With r²SCAN, we obtain for Rh3Ni [Fmmm] a cell length a of 5.284 Å, a unit-cell edge length b of 5.286 Å, a unit cell dimension c of 7.487 Å, a density of 11.67 g/cm³, a mean nearest-neighbor separation of 2.642 Å and an average bond length from Ni to its 12 closest atoms of 2.644 Å. Calculations on Mo substituting for Hf in HfPdSn [P63mc] (1 in 12) with r²SCAN yield a cell length a of 4.496 Å, a unit cell dimension c of 6.736 Å, a ⟨d⟩ from the doped site to its 14 NNs of 3.112 Å and a relative change in volume per atom of -1.593 %. Calculations on alpha-LiGaO2 [R-3m, no. 166] with GGA-PBEsol yield a cell length a of 2.916 Å, a unit cell dimension c of 14.43 Å, a density of 5.094 g/cm³, a mean nearest-neighbor separation of 2.038 Å and an average bond length from Ga to its 6 closest atoms of 2.004 Å. In the lab, it shows a = 2.911, c = 14.466 Å (powder). In the lab, LiGaO2 (orthorhombic, Pna21) shows a density of 4.17 g/cm³ (single crystal). Calculations on Fe2Co2Ge [R-3m] with r²SCAN yield a cell length a of 4.006 Å, a unit cell dimension c of 12.56 Å, a density of 8.623 g/cm³, a mean nearest-neighbor separation of 2.444 Å and a smallest interatomic separation of 2.439 Å. With r²SCAN, we obtain for Te substituting for Sb (site 1 of 7) in Ga5 In2 Sb7 [Cm, no. 8] (doped with 7.14% tellurium) a cell length a of 14.68 Å, a unit-cell edge length b of 4.459 Å, a unit cell dimension c of 13.34 Å, a ⟨d⟩ from the doped site to its 4 NNs of 2.853 Å and a relative change in volume per atom of 1.538 %. With r²SCAN, we obtain for Ni2Zn3Ge [Fd-3m] a cell length a of 10.76 Å. Experiment gives it a = 10.881 Å (Ni2SiZn3 type, X-ray diffraction). With r²SCAN, we obtain for As1 Se3 Y4 [Pm-3m, no. 221] a cell length a of 5.772 Å. With HSE06, we obtain for ST12 Ge a cell length a of 5.933 Å and a unit cell dimension c of 7.102 Å. Measurements on it find a = 5.93, c = 6.98 Å (γ-Ge, tetragonal, decompressed from β-Ge).